DFT results

BaB2Se4 (space group Cccm) / r²SCAN+rVV10 / formation energy from the elements -0.85 eV per atom
ScHf5N6 (space group C2/m) / r2SCAN meta-GGA / formation energy from the elements -1.97 eV per atom
ordered KCd0.5Zn0.5F3 (space group Fm-3m) / r2SCAN meta-GGA / formation energy from the elements -2.76 eV per atom
Cr3P (space group I-4) / DFT (PBEsol) / formation energy from the elements -0.41 eV per atom; vs observed: formation enthalpy -184.2 kJ/mol (powder, 298.15 K, Knudsen effusion and DSC)